Computed values

## GaLiZn (space group P6_3/mmc, no. 194)
r²SCAN results
net spin moment: 0.00 μB/atom

## Co2SnTeZr2 (space group P-4m2, no. 115), temperature: 300, mass of: Co, mass: 192.2
Boltzmann equation in PET-MAD, on a structure that the potential relaxed and DFT didn't, with Co's mass set to 192.2 results
average κL at 300 K (MLIP, BTE, one element's mass modified): 13.24 W/m-K
lattice thermal conductivity along the most conductive direction at 300 K from the Boltzmann transport equation (machine-learned potential, atomic mass of one element changed): 13.55 W/m-K
Boltzmann-transport lattice thermal conductivity κl along the poorest-conducting direction at 300 K from a machine-learned force field after mass substitution on one element: 13.09 W/m-K
MLIP-BTE phonon thermal conductivity anisotropy factor (highest/lowest direction) at 300 K with one element's atomic mass modified: 1.04
average κL at 300 K without isotope scattering (MLIP, BTE, one element's mass altered): 13.94 W/m-K
mean relative phonon linewidth at 300 K (BTE, machine-learning potential, one element's mass changed): 0.58 %

## Ge13Se3 (space group Pmma, no. 51), temperature: 300
r²SCAN results
remark: without scattering by electrons
maximum directional lattice thermal conductivity at 300 K from the Boltzmann transport equation with r2SCAN: 11.44 W/m-K
average lattice thermal conductivity κL at 300 K without isotope scattering (Boltzmann transport equation, r2SCAN): 6.39 W/m-K
κL along a at 300 K (BTE, r2SCAN): 11.44 W/m-K
κph(300 K) parallel to b from the Peierls–Boltzmann equation at the r²SCAN level: 4.32 W/m-K
c-axis phonon thermal conductivity κph at T = 300 K (Boltzmann transport equation, r²SCAN meta-GGA): 1.76 W/m-K

## Al2FeSi (space group P4_2/mnm, no. 136)
r²SCAN results
volumetric mass density: 3.87 g/cm3
energy above the lowest-energy combination of other phases: 84 meV/atom
energy of cohesion: 4.28 eV per atom
density of states at the Fermi energy: 0.27 per eV per atom

## Ca4YScN4 (space group P2/m)
r²SCAN results
E_f: -1.30 eV per atom

## Ge8SSe7 (space group P-1, no. 2)
strained cells' stresses (r2SCAN+rVV10) results
P-wave modulus (AMSET input): 56 GPa

## AuInSiTe4 (space group I-4), temperature: 300, mass of: Au, mass: 107.9
Boltzmann equation in r2SCAN, with Au's mass set to 107.9 results
average lattice thermal conductivity at 300 K (BTE, r2SCAN) with the atomic mass of one element changed: 1.28 W/m-K
largest principal value of the r2SCAN BTE lattice thermal conductivity tensor at 300 K with the mass of one element artificially altered: 1.38 W/m-K
smallest principal component of the lattice thermal conductivity tensor at 300 K from the Boltzmann transport equation with r²SCAN and a modified mass for one element: 1.09 W/m-K
κ_lat anisotropy ratio (max/min) at 300 K from the r2SCAN phonon BTE with mass substitution on a single element: 1.26
mean phonon thermal conductivity of the isotopically pure crystal at 300 K from the Boltzmann transport equation in r2SCAN, with the mass of one element altered: 1.31 W/m-K
average phonon linewidth-to-frequency ratio at 300 K from the r2SCAN Boltzmann transport equation with the mass of one element modified: 3.15 %

## HfSeTe (space group P3m1, no. 156)
r²SCAN results
volumetric mass density: 7.21 g/cm3
energy above the lowest-energy combination of other phases: 9 meV/atom

## Sc4Ga4Ti8TaNb3Sb4O48 (space group Cm)
r²SCAN results
volumetric mass density: 5.34 g/cm3
energy above the lowest-energy combination of other phases: 37 meV/atom
energy of cohesion: 6.12 eV per atom

## TiSnF6 (space group P1)
r²SCAN results
rigidity modulus: 12 GPa
Young's modulus E: 29 GPa

## AlO6Sb2 (space group P4_2/mnm, no. 136)
r²SCAN results
net spin moment: 0.00 μB/atom

## As2Co2NiO8 (space group Cmce, no. 64)
r2SCAN+U results
E_f: -1.43 eV per atom

## BeMgTe2 (space group I-42d, no. 122), temperature: 300
r2SCAN+rVV10 results
maximum directional lattice thermal conductivity at 300 K from the Boltzmann transport equation with r2SCAN: 15.99 W/m-K
average lattice thermal conductivity κL at 300 K without isotope scattering (Boltzmann transport equation, r2SCAN): 17.49 W/m-K
four-phonon scattering rate of heat-carrying phonons normalized to their total rate at 300 K (Boltzmann equation, r2SCAN functional): 13.7 %
phonon mean-free-path at a normalised accumulated thermal conductivity of 0.5 at 300 K (Peierls–Boltzmann equation, r²SCAN): 92.1 nm
κL along a at 300 K (BTE, r2SCAN): 15.99 W/m-K
κph(300 K) parallel to b from the Peierls–Boltzmann equation at the r²SCAN level: 15.99 W/m-K

## B2O4Zn (space group I-4, no. 82)
HSE results
atomic volume: 8.3 Å³/atom

## CaFe2O4-type CaGa2O4
DD-RSH-CAM with spin-orbit coupling results
calculated DD-RSH-CAM direct–fundamental gap difference Eg,dir − Eg: 0.08 eV

## ScNbO4 (space group I41)
HSE results
E_f: -3.19 eV per atom

## CsNbO2F2 (space group Pc)
GGA-PBEsol results
bulk modulus K: 50 GPa

## As2O9Sb2Tl2 (space group P2_1/c, no. 14), (010) face
r²SCAN results
E_surf: 0.18 J m-2

## Cs2HgSnTe6Zn2 (space group C2/c, no. 15)
r2SCAN+rVV10 results
rigidity modulus: 8 GPa
Young's modulus E: 22 GPa

## Cu2Se3SiTeZn (space group Cm, no. 8)
r²SCAN results
atomic volume: 22.4 Å³/atom

## BaIn2Te4 (space group Cccm, no. 66), (131) face
r2SCAN+rVV10 results
E_surf: 0.41 J m-2

## LaO4Pa (space group I4_1/amd, no. 141)
HSE results
net spin moment: 0.00 μB/atom

## PbSnW2O8 (space group C2)
r2SCAN+rVV10 results
net spin moment: 0.00 μB/atom

## MgHgSn2P4 (space group I-4)
r²SCAN results
ε∞ (r2SCAN): 10.48

## AsGaGe2Si4 (space group C2/m, no. 12), temperature: 300
Boltzmann equation in PET-MAD, on a structure that the potential relaxed and DFT didn't results
mode-averaged relative phonon linewidth ⟨Γ/ω⟩ (MLFF + BTE, 300 K): 0.42 %
κC/(κP + κC) at 300 K (phonon BTE, ML potential): 0.64 %
four-phonon scattering fraction for heat-carrying phonons at 300 K (BTE, MLIP): 7.3 %
phonon MFP at 50% of cumulative κL at 300 K from the Boltzmann transport equation with an MLIP: 413.1 nm

## Al4As2NaNi (space group R-3m, no. 166), spin-orbit: if heavy
r²SCAN results
ρ(300 K) for 8 nm × 8 nm wire (r2SCAN, SOC-corrected where applicable): 31.0 uOhm cm

## Ge3Zr (space group Cmcm, no. 63)
linear response in r2SCAN results
EPC constant λ: 0.42

## GaNi3Te2 (space group P6_3/mmc, no. 194)
r²SCAN results
intrinsic resistivity at 300 K: 20.2 uOhm cm

## F5FeMn (space group C2/c, no. 15)
r2SCAN+U results
atomic volume: 13.2 Å³/atom

## GeHfS3 (space group Pnma, no. 62)
HSE results
calculated Eg^dir: 1.79 eV

## Pd3Se4Tl2 (space group P2_1/c, no. 14)
HSE results
calculated band gap Eg: 0.00 eV

## GeTe (space group Pnma, no. 62)
r2SCAN+rVV10 results
rigidity modulus: 14 GPa
Young's modulus E: 36 GPa
experiment: GeTe (R3m): shear modulus = 23.4 GPa (ultrasonic pulse-echo time of flight), Young's modulus = 50.9 GPa (resonant ultrasound spectroscopy at room temperature)